Task: estimate the GGA-PBEsol result for Nb4 Pt1 in R-3m (remark: without LO-TO splitting).
Answer: highest zone-center phonon 231 cm⁻¹

Q: What does r²SCAN give for Ag2 Al1 In1 Pt2 Ti2 in P-4m2 (remark: without LO-TO splitting)?
A: The highest zone-center phonon is 285 cm⁻¹.

Q: What does SevenNet-0 (machine-learned potential) give for La1 Mn1 Pb1 in P4/nmm (remark: not the ground state; without LO-TO splitting)?
A: The highest zone-center phonon is 139 cm⁻¹.

Task: estimate the HSE result for Bi1 In1 Pb2 S5 in Cmc21 (on the lattice of Ba2BiInS5) (remark: without LO-TO splitting).
Answer: highest zone-center phonon 340 cm⁻¹

Q: What does GGA-PBEsol give for RhIn6 in P4/mmm (remark: without LO-TO splitting)?
A: The highest zone-center phonon is 171 cm⁻¹.

Task: estimate the r2SCAN+D3(BJ) result for chalcopyrite LiInTe2 in I-42d (+2.4% biaxial strain in the (110) plane, other dimensions held) (remark: without LO-TO splitting).
Answer: highest zone-center phonon 304 cm⁻¹

Task: estimate the GGA-PBEsol result for L12 ZnPt3 in Pm-3m (on the lattice of MnPt3) (remark: without LO-TO splitting).
Answer: highest zone-center phonon 200 cm⁻¹

Q: What does r²SCAN give for Na1 P1 Te2 Zr2 in R-3m (on the lattice of NaZr2AsTe2) (remark: without LO-TO splitting)?
A: The highest zone-center phonon is 329 cm⁻¹.

Task: estimate the GGA-PBEsol result for SrCuPb in I41md (remark: without LO-TO splitting).
Answer: highest zone-center phonon 174 cm⁻¹

Task: estimate the r²SCAN result for Bi1 Ga2 Sb1 in P-4m2 (remark: without LO-TO splitting).
Answer: highest zone-center phonon 206 cm⁻¹

Task: estimate the GGA-PBEsol result for beta-Ga2Se3 in Cc (+1.5% biaxial strain in the (010) plane) (remark: without LO-TO splitting).
Answer: highest zone-center phonon 275 cm⁻¹

Task: estimate the SevenNet-l3i5 (machine-learned potential) result for Al2 C3 N6 in R-3c (remark: without LO-TO splitting).
Answer: highest zone-center phonon 2394 cm⁻¹

Task: estimate the PET-OMAD-S (machine-learned potential) result for Ag1 Cu2 Ir1 in P4/mmm (remark: without LO-TO splitting).
Answer: highest zone-center phonon 243 cm⁻¹

Q: What does r²SCAN give for Pb2 Ru1 in I4/mcm (at 3 GPa) (remark: without LO-TO splitting)?
A: The highest zone-center phonon is 186 cm⁻¹.

Q: What does r²SCAN give for Sr3CaN2Cl2 in R-3m (remark: without LO-TO splitting)?
A: The highest zone-center phonon is 433 cm⁻¹.

Task: estimate the SevenNet-l3i5 (machine-learned potential) result for Co2 Ga1 Y3 in P4/mmm (-2.25% biaxial strain in the (001) plane, other dimensions held) (remark: without LO-TO splitting).
Answer: highest zone-center phonon 198 cm⁻¹

Q: What does r2SCAN+D3(BJ) give for Au1 K1 Se2 in P4/mbm (-3% biaxial strain in the (100) plane) (remark: without LO-TO splitting)?
A: The highest zone-center phonon is 235 cm⁻¹.
Measurements on unstrained Au1 K1 Se2 (P4/mbm) find a highest zone-centre phonon of 231 cm⁻¹ (far-infrared absorption).

Q: What does GGA-PBEsol give for Ge1 Pb1 Te4 in I422 (+1% biaxial strain in the (001) plane, other dimensions held) (remark: without LO-TO splitting)?
A: The highest zone-center phonon is 162 cm⁻¹.

Task: estimate the GGA-PBEsol result for As1 Ba1 O6 Sr1 Y1 in F-43m (remark: without LO-TO splitting).
Answer: highest zone-center phonon 764 cm⁻¹

Q: What does r²SCAN give for Co2 Mo2 Ni1 Pt1 in P4/mmm (on the lattice of Fe2Co2PtNi) (remark: without LO-TO splitting)?
A: The highest zone-center phonon is 304 cm⁻¹.

Q: What does r²SCAN give for SrPtGe3 in I4mm (on the lattice of SrNiGe3) (remark: without LO-TO splitting)?
A: The highest zone-center phonon is 260 cm⁻¹.

Task: estimate the r2SCAN+D3(BJ) result for Ca3Sb2S4Te2 in R-3m (+1.5% biaxial strain in the (0001) plane, other dimensions held) (remark: without LO-TO splitting).
Answer: highest zone-center phonon 308 cm⁻¹

Q: What does PET-OMat-S (machine-learned potential) give for Ag1 F1 in P63/mmc (-2.4% biaxial strain in the (0001) plane) (remark: without LO-TO splitting)?
A: The highest zone-center phonon is 301 cm⁻¹.

Q: What does HISS give for Cd2 Hg1 Mg1 S4 in Pmm2 (remark: without LO-TO splitting)?
A: The highest zone-center phonon is 347 cm⁻¹.

Q: What does GGA-PBEsol give for In4Al2P3Sb3 in P3m1 (+0.8% uniaxial strain along [11-20]) (remark: without LO-TO splitting)?
A: The highest zone-center phonon is 419 cm⁻¹.

Task: estimate the GGA-PBEsol result for TiRhPtIn in I-4m2 (remark: without LO-TO splitting).
Answer: highest zone-center phonon 249 cm⁻¹

Q: What does GGA-PBEsol give for Al1 V3 W2 in P4/mmm (remark: without LO-TO splitting)?
A: The highest zone-center phonon is 354 cm⁻¹.

Task: estimate the HSE result for F6 Os1 Rb1 in R-3 (on the lattice of KOsF6) (remark: without LO-TO splitting).
Answer: highest zone-center phonon 699 cm⁻¹

Q: What does r²SCAN give for Ba1 Ca1 Te3 Zn1 in Cmcm (+6.75% shear strain between [001] and [100]) (remark: without LO-TO splitting)?
A: The highest zone-center phonon is 204 cm⁻¹.

Q: What does r2SCAN+D3(BJ) give for Al1 Na1 P2 S3 Se3 in P1 (remark: without LO-TO splitting)?
A: The highest zone-center phonon is 550 cm⁻¹.

Q: What does r2SCAN+D3(BJ) give for Ba3 Lu4 O9 in R32 (remark: without LO-TO splitting)?
A: The highest zone-center phonon is 699 cm⁻¹.

Q: What does PET-OMat-S (machine-learned potential) give for Al1 La3 S1 in Pm-3m (remark: without LO-TO splitting)?
A: The highest zone-center phonon is 356 cm⁻¹.